DFT results

Compound	Space group	System	Functional	Remark	max. atomic spin moment m_s [μ_B]	experimental value
LaBi2FeO6	R3, no. 146	-	WC	-	3.951	-
Eu4Se3S	Pm-3m, no. 221	-	PW91	-	6.755	-
MnBi2Te4	R-3m, no. 166	2D sheet, 2-layer	DFT (LDA)	-	4.210	-
CrSiTe3	-	sheet	WC	-	2.880	-
HfVO4	-	sheet	RPBE	-	1.025	-
In2GaP2Sb	P3m1	neutral In vacancy (next to 1 P and 3 Sb), 24-atom cell	DFT-PBEsol	-	0.082	-
MnBi2Se2Te2	P1	-	optB86b-vdW+U	-	4.482	-
BiI3-type FeCl3	-	2D sheet, 3-layer	hybrid DFT (HSE06)	not the ground state	4.122	-
RbMnSb	P4/nmm, no. 129	ε_biaxial = -1.5%, strain plane (001) in the ordered-cell basis	DFT-PBEsol	-	3.737	unstrained RbMnSb (P4/nmm): ordered moment 4.22 μB (for Mn, at 9.9 K, by neutron diffraction)
rhombohedral BiFeO3	R3c, no. 161	-	vdW-DF-cx	-	3.728	ordered moment 4.11 μB (rhombohedrally distorted perovskite, single crystal, for Fe)
calcite-type CrBO3	-	-	DFT-PBE	-	3.043	-
rhombohedral BaTiO3	-	indium substituting for titanium, 1/7 substitution	rSCAN	-	0.069	-